trigonal NaBaPO$_4$ (P3m1)
functional: r2SCAN
net magnetic moment: 0.00 μB per atom

hexagonal Li-Ir compound Li$_2$Ir (P6/mmm)
functional: PBE
density: 8.51 g/cm³
energy above competing phases: -38 meV/atom
cohesive energy: 3.72 eV/atom
states at Fermi level: 0.21 per eV per atom

cubic Sr-Lu-Pd compound SrLuPd$_2$ (Fm$\bar{3}$m)
functional: r2SCAN
calculated band gap: 0.00 eV

hexagonal strontium copper silicide (SrCu$_2$Si) (P6$_3$/mmc), (10$\bar{1}$3) surface plane
functional: r2SCAN+rVV10
surface energy: 1.20 J/m²

tetragonal LiScO$_2$ (lithium scandate) (I4$_1$/amd)
functional: r2SCAN
calculated least direct gap: 4.54 eV

Cu: the Cu(111) surface with 1 O and 1 Si added, structure 59f825
functional: r2SCAN
energy from the start: -0.19 eV

Pt(100)/MgO/NiO/MgO stack under 1.2% compressive strain
functional: VASP (PBE+U)
work function: 3.71 eV
ordering energy: 79.4 meV
work of separation: 0.695 J/m²

orthorhombic dysprosium platinum germanide (DyPtGe$_2$) (Immm)
functional: r2SCAN
volume: 19.2 Å³ per atom
lab value: volume 19.14 Å³/atom (diffraction)

GaP with 24% GaAs, doped with 10^19 cm⁻³ Zn, grown at 1000 °C with anion share 0.8
functional: VASP (PBEsol)
log10 of the holes per cm³: 19.00
log10 of the solubility per cm³: 20.43
supersaturation: -0.705 eV

β-molybdenum digermanide (I4/mmm)
functional: r2SCAN
formation energy: -0.10 eV per atom

rhombohedral thallium aluminum oxide (TlAlO$_2$) (R32)
functional: evGW0
calculated band gap: 4.07 eV

monoclinic IrPS (P2$_1$/c)
functional: TASK
calculated band gap: 0.00 eV

Sc2SiI2 (R-3m)
functional: mBJ
calculated excess of the least direct gap over the band gap in mBJ: 0.61 eV

tetragonal Cs$_2$YbI$_2$Br$_2$ (1 1 0) surface (I4/mmm)
functional: r2SCAN+rVV10
remark: may be polar
surface energy: 0.40 J/m²

Si: the Si(001) surface with 2 P, 1 Si and 1 H added, structure e33028
functional: r2SCAN
energy from the start: -4.03 eV

AlN: AlN with 1 C added, and 1 Al and 2 N removed, in charge state +1, structure 67b14a
functional: our DFT code (PBEsol)
energy from the start: -3.91 eV

−1% strained Pt/Re/Rh(111) at 150 °C
functional: our DFT code (PBE)
d-band centre: -3.20 eV
lowest exchange energy with the second layer: 0.29 eV
CO adsorption energy: -1.44 eV
M-CO stretch of atop CO: 503 cm⁻¹
C-O stretch of atop CO: 2068 cm⁻¹

ZrO2: monoclinic ZrO2 with 2 O, 1 Si and 1 H added, and 1 Zr removed, in charge state −1, structure e9d1ff
functional: r2SCAN
energy from the start: 0.03 eV

monoclinic MnOCl (manganese(III) oxychloride) (P2$_1$/m)
functional: r2SCAN+rVV10
formation energy: -1.82 eV per atom

CuAlSiSe4 (I-4)
functional: HSE06+D3
formation energy: -0.63 eV per atom

cubic Ni-Ga compound NiGa (P2$_1$3), H in an interstitial position (H$_\text{i}$)
functional: r2SCAN
binding energy of one added H atom: -0.23 eV
volume that one added H atom takes up: 2.7 Å³
change of the cell's net moment with one H atom added: 0.00 μB

monoclinic potassium zirconium selenide (K$_2$Zr$_3$Se$_6$) (C2/m), no spin
functional: PBE
volume: 27.8 Å³ per atom

B-type CoSi$_2$ contact to 2 × 10²⁰ cm⁻³ doped Si with 1/3 monolayer of B in atomic plane 1
functional: PBE
work of separation: 2.65 J/m²

trigonal barium arsenide (Ba$_2$As) (P$\bar{3}$m1)
functional: PBE
volume: 53.3 Å³ per atom
lab value: Ba2As (I4/mmm): volume 38.07 Å³/atom (diffraction)